cubic SrZrO3 (space group Pm-3m) was studied in PET-OMat-S+D3(BJ) (machine-learned potential), where its mean atomic volume equals 14.3 Å3/atom. When SrZrO3 (Pnma) is measured, the volume is 13.79 Å³/atom (diffraction). Within WC, A15 Mo<sub>3</sub>Al is found to have a density of electronic states g(E) within roughly 0.2 eV on either side of the Fermi level of 0.462 states/eV per atom. Within LDA, orthorhombic MnFe<sub>3</sub> (space group #65) is found to have a density of electronic states g(E) within roughly 0.2 eV on either side of the Fermi level of 1.624 states/eV per atom and a ⟨v<sub>F</sub>⟩ of 3.018 10⁵ m/s. tetragonal K<sub>2</sub>VNbO<sub>6</sub> (space group #123) was studied in PET-OMat-S (machine-learned potential), where its bulk elastic modulus equals 166 GPa. Within MACE-MPA-0+D3(BJ) (machine-learned potential), trigonal In<sub>2</sub>NP (space group #156) is found to have a mean atomic volume of 20.2 Å3/atom. trigonal TiO<sub>2</sub> (space group #154) was studied in PBE, where its energy difference ΔE with respect to the P3121 phase equals 1.21 meV atom⁻¹. Within PBE+D3(BJ), Sn2S2SeTe (space group P3m1) (-2% biaxial strain in the (0001) plane) is found to have an ε<sub>⊥</sub> (normal to the (0001) plane) of 1.904 %. orthorhombic tridymite (SiO<sub>2</sub>) (space group #20) (+1.5% [100] uniaxial strain, lateral dimensions fixed) was studied in HSE06@PBE, where its calculated minimum direct energy gap equals 7.331 eV. Experiment gives unstrained SiO2 (P42/mnm) an optical gap of 8.75 eV (single crystal, 290 K, optical absorption threshold). Within PBEsol, rhombohedral LiCoOSe (space group #160) (at p = 3 GPa) (remark: without LO-TO splitting) is found to have a highest-frequency Γ mode without LO–TO splitting of 415 cm-1. tetragonal Ba<sub>2</sub>FeNbO<sub>6</sub> (space group #139) was studied in WC, where its mean atomic volume equals 13.2 Å3/atom. Within PBEsol, CSiO4 (space group I41md) (-1.2% uniaxial strain along [110]) is found to have an effective mass of electrons of 0.48 m_e. monoclinic Zn<sub>2</sub>Ge<sub>2</sub>AsP<sub>3</sub> (space group #5) (at p = 3 GPa) was studied in r2SCAN, where its largest As–ligand distance in the first coordination shell equals 2.414 Å and its relative change in volume ΔV/V<sub>0</sub> equals -3.374 %.